{"formula": "ordered Mg0.25Hg0.75O", "sg": "#215", "xc": "HISS", "volume [Å³ per atom]": 15.6}
{"formula": "Ca3As2P", "sg": "P-62m", "xc": "SevenNet-0 (machine-learned potential)", "volume [Å³ per atom]": 26.1}
{"formula": "TiSiC2", "sg": "P-4m2", "case": "+1% uniaxial strain along [001]", "xc": "DFT-r2SCAN", "volume [Å³ per atom]": 11.8}
{"formula": "AlNaP2Se3S3", "sg": "#1", "xc": "vdW-DF2", "volume [Å³ per atom]": 24.9}
{"formula": "MoTiSi4C6", "sg": "#25", "xc": "DFT-HSE06", "volume [Å³ per atom]": 11.1}
{"formula": "PtSrAs2", "sg": "#10", "xc": "DFT-PBEsol", "volume [Å³ per atom]": 22.9}
{"formula": "cubic ZrBaO3", "case": "+2% uniaxial strain along [001]", "xc": "optB88-vdW", "volume [Å³ per atom]": 15.3, "expt.": "unstrained ZrBaO3 (Pm-3m): volume 14.73 Å³/atom (diffraction)"}
{"formula": "AlCu7", "sg": "#225", "xc": "PET-OMat-S (machine-learned potential)", "volume [Å³ per atom]": 12.1}